{"formula": "V3MnOs2Be2", "sg": "C2", "xc": "r2SCAN meta-GGA", "volumetric mass density [g/cc]": 10.46, "atomization energy per atom [eV atom⁻¹]": 5.41, "DOS(EF) [per eV per atom]": 0.47}
{"formula": "B1 Pr1 Pt2", "sg": "P6222, no. 180", "xc": "GGA-PBE", "G-modulus [GPa]": 42.1, "Young modulus [GPa]": 115}
{"formula": "Li2EuSn", "sg": "Fm-3m", "xc": "r²SCAN+rVV10", "atomic volume [Å³ per atom]": 21}
{"formula": "Co2 Cs3 O5", "sg": "P212121, no. 19", "xc": "HSE06 hybrid DFT", "formation energy [eV atom⁻¹]": -1.3}
{"formula": "C1 La1 Ni4", "sg": "P6/mmm, no. 191", "xc": "r2SCAN meta-GGA", "volumetric mass density [g/cc]": 8.42, "formation energy with respect to competing phases [meV atom⁻¹]": 76, "atomization energy per atom [eV atom⁻¹]": 5.21, "DOS(EF) [per eV per atom]": 0.76}
{"formula": "Ni(OH)3", "sg": "R3", "xc": "r²SCAN+U+rVV10", "volumetric mass density [g/cc]": 3.80, "formation energy with respect to competing phases [meV atom⁻¹]": 36}
{"formula": "Fe3O4", "sg": "I41/amd", "case": "element: Fe", "xc": "PBEsol+U+V (U and V by linear response)", "maximum local magnetic moment (PBEsol+U+V) [μ_B]": 3.95}
{"formula": "La1 Ni1 Pt4", "sg": "P-6m2, no. 187", "xc": "r2SCAN meta-GGA", "G-modulus [GPa]": 70, "Young modulus [GPa]": 188}
{"formula": "Bi2 Cs2 Pt1", "sg": "Cmcm, no. 63", "xc": "r²SCAN+rVV10", "remark": "the magnetic order is undecided", "net spin moment [Bohr magnetons per atom]": 0.0}
{"formula": "Ca1 F6 Hf1", "sg": "Cmcm, no. 63", "xc": "HSE06 hybrid DFT", "net spin moment [Bohr magnetons per atom]": 0.0}
{"formula": "Cl1 I3 Se1", "sg": "I-43m, no. 217", "xc": "r²SCAN+D4", "atomic volume [Å³ per atom]": 36}
{"formula": "NaF·3H2O", "sg": "Imm2", "xc": "r²SCAN+rVV10", "net spin moment [Bohr magnetons per atom]": 0.0}
{"formula": "Ca6 Mo1 O12 W1", "sg": "R-3, no. 148", "xc": "G0W0 with the Bethe-Salpeter equation (from r²SCAN)", "calculated optical band gap (G0W0-BSE) [eV]": 3.02, "energy of the lowest-lying direct excitonic state at the G₀W₀+BSE level [eV]": 3.02, "calculated exciton binding energy included in the optical gap [eV]": 1.72}
{"formula": "Au1 Cu1 Gd2 Ge2", "sg": "Pmc21, no. 26", "xc": "r2SCAN meta-GGA", "bulk elastic modulus [GPa]": 91}
{"formula": "Al2 Ba1 Mg2 N4", "sg": "P4/m, no. 83", "xc": "GGA-PBE", "formation energy [eV atom⁻¹]": -1.0}
{"formula": "Al2 Be1 Co3", "sg": "P-3m1, no. 164", "xc": "r2SCAN meta-GGA", "formation energy [eV atom⁻¹]": -0.4}
{"formula": "O4 Pb1 S1", "sg": "I41/a, no. 88", "xc": "r²SCAN+rVV10", "atomic volume [Å³ per atom]": 13}
{"formula": "B2 K2 O13 S3", "sg": "C2, no. 5", "xc": "r2SCAN meta-GGA", "atomic volume [Å³ per atom]": 14}
{"formula": "Hf3TiTe2", "sg": "C2/m", "xc": "r²SCAN+rVV10", "formation energy [eV atom⁻¹]": -0.5}
{"formula": "Ge2 Ni1", "sg": "Fm-3m, no. 225", "xc": "r2SCAN meta-GGA", "net spin moment [Bohr magnetons per atom]": 0.0}
{"formula": "Co1 Mn1 Na2 O4", "sg": "Imma, no. 74", "xc": "r2SCAN meta-GGA", "volumetric mass density [g/cc]": 4.63, "atomization energy per atom [eV atom⁻¹]": 4.46}
{"formula": "Ba2 H1 N1", "sg": "P-3m1, no. 164", "expt.": "Ba2 H1 N1 (R-3m): volume 23.97 Å³/atom (293 K, diffraction)", "xc": "r²SCAN+rVV10", "atomic volume [Å³ per atom]": 22}
{"formula": "Os2 Si2 U1", "sg": "I4/mmm, no. 139", "xc": "r2SCAN meta-GGA", "bulk elastic modulus [GPa]": 189}
{"formula": "Ge2 Mn2 Th1", "sg": "I4/mmm, no. 139", "expt.": "Ge2 Mn2 Th1 (phase not stated): ordered moment 1.8 μB (for Mn, 80 K, approximate, common to the compound series, neutron diffraction)", "xc": "r2SCAN meta-GGA", "maximum magnetic moment on an individual atom [μ_B]": 3.60, "Js [T]": 0.00, "magnitude of the spin polarisation P at the Fermi energy [%]": 0.0, "FM stabilisation energy against the most favourable competing order [meV per magnetic atom]": -135}